Computed values

Task: estimate the SCAN result for NbMg14Na (P-6m2).
Answer: computed band-gap energy 0.00 eV

Q: What does HSE06@PBE give for NbTaLi2O6 (Amm2) (ε_biax = +4.5% in the (100) plane, all other strains zero)?
A: The computed band-gap energy is 5.47 eV.

Task: estimate the hybrid DFT (HSE06) result for a freestanding sheet of GeBiSbS4.
Answer: computed band-gap energy 1.54 eV

Q: What does PBE0@PBE give for Na2H2SbBr (Pm) (lattice fixed to that of Na2H2SbCl)?
A: The computed band-gap energy is 1.86 eV.

Q: What does hybrid DFT (HSE06) give for ReRb2F6 (P-3m1)?
A: The computed band-gap energy is 4.11 eV.

Q: What does DFT (LDA) give for beta-BiI (C2/m) (+1.5% axial strain along [100] at fixed cross-section)?
A: The computed band-gap energy is 0.67 eV.
When BiI (C2/m) is measured, the band gap is 0.12 eV (at 316 K, by angle-resolved photoemission, on a single crystal).

Task: estimate the HSE06@PBE result for ZnS (F-43m) (on the lattice of ZnSe).
Answer: computed band-gap energy 2.63 eV
Measurements on unstrained ZnS (zinc blende, F-43m) find a band gap of 3.68 eV (direct, bulk).

Q: What does DFT (PBEsol) give for Cd3Hg2Se5 (I-4m2) (-3.6% biaxial strain in the (110) plane)?
A: The computed band-gap energy is 0.00 eV.